Computed values

Nb3 O8 Pd1 (Cm) by GGA-PBEsol (remark: without LO-TO splitting) → maximum zone-center phonon frequency (no LO-TO splitting) 924 cm⁻¹
Pb4 Se1 Te4 Zn1 (Cm) by GGA-PBEsol (remark: without LO-TO splitting) → maximum zone-center phonon frequency (no LO-TO splitting) 153 cm⁻¹
Al3 Np1 (Pm-3m) by GGA-PBEsol (remark: not the ground state; without LO-TO splitting) → maximum zone-center phonon frequency (no LO-TO splitting) 279 cm⁻¹
Co2 Cu1 Pt1 (P4mm) by PET-OMat-S (machine-learned potential) (remark: without LO-TO splitting) → maximum zone-center phonon frequency (no LO-TO splitting) 254 cm⁻¹
As1 B3 P3 Sb1 (Cm) by PET-OMat-S (machine-learned potential) (remark: without LO-TO splitting) → maximum zone-center phonon frequency (no LO-TO splitting) 858 cm⁻¹
Pt3 Rh1 (Pm-3m) by HSE (remark: without LO-TO splitting) → maximum zone-center phonon frequency (no LO-TO splitting) 210 cm⁻¹
Ba2 Ir1 Nb1 O6 (Fm-3m) by GGA-PBEsol (remark: without LO-TO splitting) → maximum zone-center phonon frequency (no LO-TO splitting) 780 cm⁻¹
C1 S2 (P4₂/mnm), pressure: 4.5 GPa by LDA (remark: without LO-TO splitting) → maximum zone-center phonon frequency (no LO-TO splitting) 1526 cm⁻¹ [measured: C1 S2 (Cmce) at ambient pressure: highest zone-centre phonon = 1530 cm⁻¹ (ATR infrared)]